{"compound": "cubic NbCoRhAl", "space_group": "F-43m, #216", "method": "r²SCAN", "mean atomic volume [Å^3/atom]": 14.2}
{"compound": "Cs2PbCl2F4", "space_group": "I4/mmm", "method": "r2SCAN+rVV10", "mean atomic volume [Å^3/atom]": 23.3}
{"compound": "tetragonal Ra2CaBr6", "space_group": "I4/m, #87", "method": "r2SCAN+rVV10", "mean atomic volume [Å^3/atom]": 33.9}
{"compound": "orthorhombic cadmium(II) hydroxide", "space_group": "Imm2, #44", "experimental value": "Cd(OH)2 (Cm): volume = 9.85 Å³/atom (diffraction)", "method": "r2SCAN+D4", "mean atomic volume [Å^3/atom]": 10.1}
{"compound": "monoclinic Pt2BrCl3", "space_group": "P2_1, #4", "method": "r2SCAN+D4", "mean atomic volume [Å^3/atom]": 24.5}
{"compound": "orthorhombic RuRhH6", "space_group": "Imm2, #44", "system": "no spin", "method": "r²SCAN", "mean atomic volume [Å^3/atom]": 6.7}
{"compound": "tetragonal RbCaBi", "space_group": "P4/nmm, #129", "method": "r2SCAN+rVV10", "mean atomic volume [Å^3/atom]": 42.0}
{"compound": "monoclinic Sr2Pt13Au4", "space_group": "C2/m, #12", "method": "r²SCAN", "mean atomic volume [Å^3/atom]": 17.9}